{"formula": "Co4GeSi3", "sg": "P21, No. 4", "case": "at 7.5 GPa", "xc": "SevenNet-0 (machine-learned potential)", "volume [Å³ per atom]": 10.9}
{"formula": "Ge2Au2Te5", "sg": "P-3m1, No. 164", "xc": "rev-vdW-DF2", "volume [Å³ per atom]": 25.7}
{"formula": "GaAlAsSb", "sg": "Pmm2", "xc": "DFT (PBEsol)", "remark": "doubtful: the gap is so narrow that the bands may be crossed or inverted", "calculated band gap [eV]": 0.11}
{"formula": "B2NSb", "sg": "P-6m2, No. 187", "xc": "DFT-LDA", "volume [Å³ per atom]": 14.3}
{"formula": "TaSnS2", "sg": "P63/mmc", "case": "+1% biaxial strain in the (0001) plane", "xc": "DFT (PBEsol)", "density of states within about 0.2 eV of the Fermi level [states/eV per atom]": 0.279, "energy relative to the unstrained cell [meV/atom]": 2.303, "mean in-plane stress, positive in tension [GPa]": 1.926}
{"formula": "TaSi5C6", "sg": "P3m1, No. 156", "case": "-2.4% biaxial strain in the (11-20) plane, other dimensions held", "xc": "DFT (PBEsol)", "density of states within about 0.4 eV of the Fermi level [states/eV per atom]": 0.180, "energy relative to the unstrained cell [meV/atom]": 22.94, "mean in-plane stress, positive in tension [GPa]": -14.53}
{"formula": "Fe7Co5Ni2", "sg": "P2/m, No. 10", "case": "-2% uniaxial strain along [001]", "xc": "MACE-MPA-0 (machine-learned potential)", "volume [Å³ per atom]": 11.6}
{"formula": "Zr4SSe7", "case": "2D sheet", "xc": "HSE06@PBE", "calculated smallest direct gap [eV]": 1.464}
{"formula": "CdHgZnTe3", "sg": "P3m1", "case": "-1.2% biaxial strain in the (0001) plane", "xc": "DFT (PBEsol)", "volume [Å³ per atom]": 31.7}
{"formula": "Al4Te2SeS", "sg": "P3m1, No. 156", "xc": "PET-OMat-S+D3(BJ) (machine-learned potential)", "lowest optical phonon at the zone centre (negative if imaginary) [cm⁻¹]": 21.25}
{"formula": "Mn3AlC", "sg": "Pm-3m, No. 221", "case": "spins ferromagnetic", "experiment": "Mn3AlC (Pm-3m): a = 3.869 Å (powder, X-ray diffraction)", "xc": "DFT (PBEsol)", "lattice constant a [Å]": 3.759, "density [g/cm³]": 6.370, "mean distance to the nearest neighbour [Å]": 2.035}
{"formula": "NbMo", "sg": "Cmmm, No. 65", "xc": "PET-OMAD-S (machine-learned potential)", "volume [Å³ per atom]": 16.3}